First-principles data

compound	space group	case	expt.	functional	remark	result
ordered CsHgBrI1.5Cl0.5	#6	uniaxial [001] strain of +1.6%	-	SOGGA	doubtful: the cell may not be fully relaxed	orientationally averaged effective hole mass (harmonic average) 2.075 m_e
H8TiP2F6	#164	-	-	HSE06+D3	-	crystal density 2.068 g/cm3; mean NN distance 1.591 Å; lattice parameter along the a axis 6.394 Å; lattice constant c 5.258 Å; ⟨d⟩ from the P site to its 4 NNs 1.391 Å
AsN9	#148	using the SbN9 cell parameters	-	MVS	-	m_e* 3.33 m_e
TiFe3Ga2	P4/mmm	-	-	BLYP	-	density of electronic states g(E) within roughly 0.2 eV on either side of the Fermi level 0.786 states/eV per atom; spin polarisation in the vicinity of the Fermi level -53.66 %; maximum site-projected spin moment 1.200 μB
Ba2CoPO6	#225	opposite spins on successive (111) layers	-	DFT-r2SCAN	doubtful: the reference from which the result counts may be unsound	E − E(FM start) -35.18 meV per Co atom
MoSn2Se3Te3	P3m1	-	-	DFT-HSE06	-	density of electronic states g(E) within roughly 0.2 eV on either side of the Fermi level 0.156 states/eV per atom
BaRhPb3	#107	-	-	PET-OMat-S (machine-learned potential)	-	c44 15.82 GPa; Poisson's ratio (Hill) 0.335; longitudinal wave speed c_L in a polycrystal 2.807 km s⁻¹; transverse elastic wave velocity in the polycrystal 1.399 km s⁻¹; θ_D from elastic constants 150.1 K
AlB2-type chromium diboride	-	+1% axial strain along [0001] at fixed cross-section	unstrained CrB2 (hexagonal C32 (AlB2-type), P6/mmm): ordered moment = 0.5 μB (single crystal, for Cr, neutron scattering)	DFT-PBEsol	-	density of electronic states g(E) within roughly 0.4 eV on either side of the Fermi level 0.691 states/eV per atom; maximum site-projected spin moment 1.176 μB; strain energy 0.755 meV atom⁻¹; σ_uniaxial (tensile > 0) 3.889 GPa